First-principles data

NaLi2Sb (Fm-3m), (110) surface, 21.5 Å film
functional: HISS+SOC
electron affinity: 2.52 eV

Ce2CuO4 (I4/mmm, No. 139)
functional: GGA-PBEsol
largest spin moment on one atom: 0.617 μB

Pd3Ni2 (C2/c, No. 15), neutral antisite Ni on the Pd sublattice (NiPd) (next to 6 Ni and 6 Pd), Pd-rich environment, 30 atoms per supercell
functional: GGA-PBEsol
formation energy: -0.04 eV

YAg2Al2 (P4/nmm, No. 129)
functional: PET-OMAD-S (machine-learned potential)
volume: 19.3 Å³ per atom

Sb2OS2 (Cmc21), (100) surface, 7.7 Å film
functional: GGA-PBEsol
remark: doubtful: the cells may differ in a second way, such as a distortion that only some of them made, so their differences needn't come from the stated change
theoretical band gap: 1.19 eV

CoNiAu2Sn8 (I4/mmm, No. 139)
functional: GGA-PBEsol
volume: 22.0 Å³ per atom

Sr4Ag3AuBi4 (P-43m, No. 215)
functional: SevenNet-l3i5 (machine-learned potential)
formation energy: -0.62 eV per atom

ordered Mg0.25Zn0.75S (P3m1, No. 156), neutral vacancy on the Zn sublattice (VZn) (site 5 of 6), 48-atom supercell, elemental reference states
functional: PET-OMat-S (machine-learned potential)
formation energy: 3.90 eV

La2Ni3Zn5 (P-4m2, No. 115), neutral vacancy on the Ni sublattice (VNi) (5-fold site), 30-atom supercell, elemental reference states
functional: DFT-LDA
remark: doubtful: it includes the strain energy of another functional's geometry
formation energy: 0.95 eV

ordered ZnSe0.75Te0.25 (Amm2, No. 38), neutral vacancy on the Zn sublattice (VZn) (next to 3 Se and 1 Te), 32 atoms/cell
functional: DD-RSH-CAM
remark: doubtful: a hybrid seldom loses a moment, so this one has probably kept a false state from its start
theoretical widest gap near the Fermi level: 1.822 eV
theoretical gap between filled and empty levels: 0.000 eV
net spin moment of the cell: 0.000 μB
largest spin moment on one atom: 0.121 μB

Zr3In (P63/mmc, No. 194), Tl-for-In substitution (TlIn) (site 2 of 2), 1 in every 8 substituted
functional: HSE
remark: doubtful: it includes the strain energy of another functional's geometry
substitution energy: 0.53 eV

CsSnSb (P63mc), (11-20) surface, 9.0 Å film
functional: r²SCAN
theoretical band gap: 0.66 eV

Fe7Al (I4/mmm, No. 139), Si-for-Al substitution (SiAl), 1 in every 4 substituted
functional: N12
density of states within about 0.4 eV of the Fermi level: 1.029 states/eV per atom
spin polarisation near the Fermi level: 10.33 %
net spin moment of the cell: 55.14 μB
largest spin moment on one atom: 2.215 μB

Ba6PtAs2 (C2/m)
functional: GGA-PBEsol
bulk modulus: 13 GPa

Rb2NbO3F, (100) film, about 10 Å thick, with K for the outermost Rb
functional: HSE
theoretical smallest direct gap: 2.747 eV

KCdCl3 (Imma, No. 74), S-for-Cl substitution (SCl) (4-fold site), 1 in every 18 substituted
functional: HSEsol
theoretical widest gap near the Fermi level: 1.858 eV
theoretical gap between filled and empty levels: 1.858 eV
net spin moment of the cell: 1 μB
largest spin moment on one atom: 0.696 μB

Mg3La, (0001) surface slab, thickness ≈ 8 Å, Sc substituted for the outermost La
functional: r²SCAN
remark: doubtful
density of states within about 0.2 eV of the Fermi level: 0.947 states/eV per atom

Nb2CrRuN2 (P4mm, No. 99), (110) surface, film 6.4 angstroms in thickness
functional: HSE
remark: doubtful: it includes the strain energy of another functional's geometry
surface energy: 2.24 J/m²

ordered MoSi0.5Ge1.5 (Cm, No. 8), (010) surface, film 4.9 angstroms in thickness
functional: HSE
density of states within about 0.2 eV of the Fermi level: 0.350 states/eV per atom

PtAg2, (10-11) surface slab, around 11 Å thick, {511} surface in the parent cubic setting
functional: DFT-LDA
density of states within about 0.2 eV of the Fermi level: 0.397 states/eV per atom

Nb2O5 (P21/m, No. 11)
functional: PET-OMAD-S+D3(BJ) (machine-learned potential)
remark: doubtful: it relaxed to a cell whose proportions differ from the given one's by over 8%
volume: 11.7 Å³ per atom
experimental value: Nb2O5 (C2/c): volume 11.91 Å³/atom (diffraction)

AlB2As2Sb (P3m1)
functional: DFT-LDA
theoretical band gap: 0.31 eV

TlAlMo2O8 (P-3m1, No. 164), neutral Ar in an interstitial position (Ar_i), 36-atom supercell, elemental reference states
functional: MS2
remark: doubtful: it includes the strain energy of another functional's geometry
formation energy: 1.04 eV

K2SnZrSe4 (P2/m, No. 10)
functional: ωB97X
remark: doubtful
theoretical widest gap near the Fermi level: 4.721 eV
theoretical gap between filled and empty levels: 4.721 eV

Mg2SeI2, Sb-for-Se substitution (SbSe) in a sheet, 1 in every 7 substituted
functional: WC
net spin moment of the cell: 1 μB
largest spin moment on one atom: 0.515 μB

GeP (R-3m), sheet, 1 layer
functional: r²SCAN
remark: doubtful: it includes the strain energy of another functional's geometry
formation energy: 0.00 eV per atom

TaRhNi2 (Amm2, No. 38), neutral vacancy on the Rh sublattice (VRh), 32 atoms/cell
functional: r²SCAN
density of states within about 0.4 eV of the Fermi level: 0.475 states/eV per atom

Sr2Pd3AlSi4 (C222, No. 21), Ag-for-Pd substitution (AgPd) (5-fold site), 1 in every 9 substituted
functional: r²SCAN
density of states within about 0.4 eV of the Fermi level: 0.357 states/eV per atom

Mg13Mn (C2/m, No. 12), (100) surface, film 12.3 angstroms in thickness
functional: r²SCAN
remark: not the ground state
work function: 3.76 eV

Ag5Sn (Cmmm), (010) surface, 18.1 Å film
functional: WC
density of states within about 0.2 eV of the Fermi level: 0.353 states/eV per atom

alpha-NbPd3
functional: DFT-LDA
density of states within about 0.4 eV of the Fermi level: 0.521 states/eV per atom

ZrTiSnS6, neutral antisite Zr on the Sn sublattice (ZrSn) in a sheet, 36 atoms/cell
functional: GGA-PBEsol
theoretical widest gap near the Fermi level: 0.496 eV
theoretical gap between filled and empty levels: 0.496 eV